We ran DFT (PBEsol) on O5 Sn1 W1 in Pmc21 and found that its electron effective mass is 0.41 mₑ.
When the neutral point defect V_O (site 1 of 5) in a sheet of Nb2 O5 (28-site supercell) is calculated with HSE06 hybrid DFT, the CBM depth below vacuum is 6.24 eV.
When the (001) surface plane of Al2 Cu1 Mg1 in Cmcm (7.1 Å thick film) is calculated with DFT-LDA (remark: doubtful: it includes the strain energy of another functional's geometry), the specific surface energy is 1.73 J/m².
When a sheet of SiP2 in Pbam (3 layers) is calculated with HSE06 hybrid DFT, the CBM depth below vacuum is 3.98 eV.
When TiWMoNi in F-43m is calculated with SevenNet-0 (machine-learned potential), the longitudinal sound velocity vl (polycrystalline) is 5.079 km/s, the transverse elastic wave velocity in the polycrystal is 2.072 km/s and the Debye temperature from elastic wave velocities is 285.5 K.
We ran DFT-LDA on Al4 Cd1 Mg1 O8 in F-43m and found that its V/N is 9.8 A^3/atom.
When I1 P1 Zn2 in P3m1 is calculated with DFT (PBEsol) (remark: doubtful), the one-third of the trace of the high-frequency dielectric tensor is 7.484.
When In1 Lu2 O6 Sb1 in R3 is calculated with HSE06@PBE, the theoretical energy band gap is 3.32 eV.
When TiNbO4 in Cmmm is calculated with DFT (PBE) (remark: doubtful: it includes the strain energy of another functional's geometry), the formation energy per atom is -2.74 eV atom⁻¹.
We ran vdW-DF-cx on Cd1 S1 Se1 Zn1 in R3m and found that its theoretical largest Eg near the Fermi energy is 1.136 eV and its theoretical ε(lowest unoccupied) − ε(highest occupied) is 1.136 eV. Experimentally, Cd0.5Zn0.5S0.5Se0.5 (wurtzite, P63mc) has a band gap of 2.45 eV (film, 300 K, optical transmission).
We ran DFT (PBE) on the point defect Zn_Ga in A15 V3Ga (substituted fraction x = 1/8) and found that its largest on-site spin moment is 0.000 μB.
When a neutral Cr vacancy in spinel CdCr2Se4 in Fd-3m (28-atom cell, from the pure elements) is calculated with MACE-MPA-0 (machine-learned potential), the ΔEf is 2.71 eV.
We ran DFT (PBEsol) on the (001) surface plane of bcc Fe in Im-3m (14.2 Å thick film) and found that its magnetization M is 2.41 μ_B/atom.
We ran PBE+D3 on the neutral point defect Zn_Mg in Mg1 S2 Se2 Zn3 in P3m1 (supercell size: 32 atoms, reference: pure elements) (remark: doubtful: it includes the strain energy of another functional's geometry) and found that its ΔEf is 1.29 eV.
We ran HSE06@PBE on the (11-20) surface plane of C2 Hf1 Si1 in R3m (6.6 Å thick film) and found that its CBM depth below vacuum is 2.58 eV.
When the (100) surface plane of Al3 Co1 Ru2 in Cmmm (4.1 Å thick film) is calculated with DFT (PBEsol), the nearest-neighbor distance averaged over all atoms is 2.423 angstrom, the vertical distance between the film's topmost and bottommost nuclei is 2.736 angstrom and the shortest interatomic distance is 2.420 angstrom.